First-principles data

Task: estimate the r2SCAN result for Al<sub>3</sub>Ni<sub>3</sub>Si<sub>4</sub> (Im-3m).
Answer: volume 13 Å³/atom

Task: estimate the r2SCAN+rVV10 result for Zn3MoN4 (Pmn21).
Answer: volume 12 Å³/atom
Experimentally, it has a volume of 12.33 Å³/atom (295 K, diffraction).

Q: What does r2SCAN+U+rVV10 give for MnKCl<sub>3</sub> (Pnma)?
A: The volume is 24 Å³/atom.

Task: estimate the r2SCANh result for Na<sub>2</sub>GeO<sub>3</sub> (Cmc2<sub>1</sub>).
Answer: volume 14 Å³/atom
Experimentally, it has a volume of 13.78 Å³/atom (diffraction).

Task: estimate the r2SCAN+U+rVV10 result for Li3Mn2FeO6 (C2/m).
Answer: volume 9 Å³/atom

Q: What does r2SCAN give for CrFeLi<sub>2</sub>O<sub>4</sub> (P-4m2)?
A: The volume is 9 Å³/atom.

Q: What does r2SCAN give for Al<sub>8</sub>Cu<sub>9</sub>Y<sub>2</sub> (R-3m)?
A: The volume is 15 Å³/atom.

Task: estimate the r2SCAN+rVV10 result for CuF2 (Pmmn).
Answer: volume 11 Å³/atom
Experiment gives CuF2 (P21/c) a volume of 11.57 Å³/atom (diffraction).

Task: estimate the r2SCAN+rVV10 result for Tl<sub>2</sub>TiB<sub>2</sub>O<sub>6</sub> (R-3m).
Answer: volume 13 Å³/atom

Q: What does r2SCAN give for Na2EuO3 (Cmmm)?
A: The volume is 15 Å³/atom.

Task: estimate the r2SCAN result for Mn8Zn5Al3 (I4/mmm).
Answer: volume 14 Å³/atom

Q: What does r2SCAN give for Be<sub>4</sub>FeCr (F-43m) (spin-unpolarized)?
A: The volume is 8 Å³/atom.